Formula & Symmetry & Case & Functional & Remark & Result & experimental value \\
\hline
ordered Cd0.5Zn0.5Te(11-20) surface & P3m1, trigonal & film 6.6 angstroms in thickness & PBE0@PBE & - & calculated band gap 3.4 eV & - \\
Cs2 F1 I1 & P4/mbm, tetragonal & - & DFT-r2SCAN & - & lattice constant a 8.837 Å; lattice constant c 4.236 Å & - \\
Ru1 Si1 Ti1(001) surface & Pnma, orthorhombic & film 3.6 angstroms in thickness & PET-OMat-S (machine-learned potential) & - & surface energy 2.2 J/m² & - \\
Ag3 In1 & P-3m1, trigonal & neutral vacant silver site (next to 9 Ag and 3 In), 36-site supercell & DFT-r2SCAN & - & mean outward shift of the defect site's first shell of neighbours -0.029 Å; largest shift of a host atom 0.092 Å & - \\
Cu5 Ni1(010) surface & C2/m, monoclinic & film 11.3 angstroms in thickness & DFT-r2SCAN & doubtful & density of states within about 0.2 eV of the Fermi level 0.383 states/eV per atom & - \\
Au & Im-3m & (110) surface, 4.7 Å film & DFT-PBE & - & density of states within about 0.2 eV of the Fermi level 0.341 states/eV per atom & - \\
WS2 & Cm & - & PBE+D3(BJ) & - & density 7.906 g/cm³; mean distance to the nearest neighbour 2.407 Å; mean distance from W to its 6 nearest neighbours 2.407 Å & WS2 (2H, P63/mmc): density = 7.732 g/cm³ (calculated from X-ray cell) \\
Cu2Sb & P4/nmm & Fe substituting for Cu (12-fold site), 1 in 16 & DFT-PBEsol & doubtful: it includes the strain energy of another functional's geometry & substitution energy 0.4 eV & - \\
r-boron nitride & R3m, rhombohedral & 2D sheet, 2-layer stack & DFT-HSE06 & - & calculated band gap 5.7 eV & BN (R3m): optical gap = 6.15 eV (film, 1 layer, 4 K, deep-UV reflectance contrast) \\
InScN2 & P4/mmm & Ca substituting for Sc, 1 in 8 & DFT-PBEsol & - & lattice constant a 3.242 Å; lattice constant c 4.601 Å; mean distance from the doped site to its 6 nearest neighbours 2.402 Å; change in volume per atom 1.291 % & - \\
ordered MoS0.5SeTe0.5 & P3m1, trigonal & neutral vacant selenium site (site 2 of 2), 24-site supercell & PBE0 & doubtful & net spin moment of the cell 0.500 μB; largest spin moment on one atom 0.223 μB & - \\
Al1 As2 B1 & P3m1, trigonal & - & SevenNet-0 (machine-learned potential) & - & highest zone-centre vibration of the computed cell 526.5 cm⁻¹ & - \\
TaNbCN & P3m1 & - & DFT-r2SCAN & - & density of states within about 0.2 eV of the Fermi level 0.394 states/eV per atom; mean Fermi velocity 4.537 10⁵ m/s & - \\
SnGeSTe & R3m & (11-20) surface, 8.2 Å film & DFT-PBEsol & - & electron affinity 4.1 eV & - \\
ordered BiSbS1.5Se1.5 & Cm, monoclinic & - & HSE06@PBE & - & calculated band gap 0.9 eV & - \\
C1 Ge2 Sn3 & P3m1, trigonal & neutral vacant germanium site (site 2 of 2), 24-site supercell & rev-vdW-DF2 & - & density of states within about 0.4 eV of the Fermi level 0.316 states/eV per atom & - \\
zinc-blende InSb & F-43m & (110) surface, 9.3 Å film & PET-MAD-S 1.6 (machine-learned potential) & - & surface energy 0.5 J/m² & - \\
MgZn2O3 & P2/m & neutral Zn vacancy (site 3 of 3), 48-atom cell & DFT-PBE & doubtful: the moment doesn't fit the electron count, so bands are partly filled on this k-mesh & net spin moment of the cell 0.971 μB; largest spin moment on one atom 0.051 μB & - \\
Mn2 S3 Zn1(001) surface & Immm, orthorhombic & film 10.7 angstroms in thickness & DFT-PBEsol & not the ground state & calculated band gap 0.0 eV & - \\
B2 AlRu & Pm-3m, cubic & - & DFT-PBE & - & density of states within about 0.4 eV of the Fermi level 0.754 states/eV per atom; shear modulus (Hill average) 106.2 GPa; Young's modulus (Hill average) 271.4 GPa; elastic constant C11 314.9 GPa; elastic constant C12 148.5 GPa; elastic constant C44 125.0 GPa & shear modulus = 106 GPa (polycrystal, experimental column of Table 8), Young's modulus = 271 GPa (polycrystal, experimental column of Table 8) \\
O4 Ta1 W1 & P-421m, tetragonal & neutral vacant tungsten site, 24-site supercell & optB88-vdW & - & density of states within about 0.4 eV of the Fermi level 0.330 states/eV per atom & - \\
ordered Al0.5InGa0.5O3 & R3, rhombohedral & - & DFT-PBE & - & density 6.353 g/cm³; mean distance to the nearest neighbour 1.976 Å; lattice constant a 5.265 Å; lattice constant c 13.80 Å; mean distance from In to its 6 nearest neighbours 2.209 Å; mean distance from Al to its 6 nearest neighbours 1.964 Å & - \\
Se1 Te5 & C2, monoclinic & - & HSE06@PBE & - & calculated smallest direct gap 0.666 eV & - \\
ordered Si0.5Ge0.5(11-20) surface & P-6m2, hexagonal & H-capped slab of thickness 5.9 Å & PET-MAD-S 1.6 (machine-learned potential) & - & surface energy relative to the bulk and H2 molecules 0.340 J/m² & - \\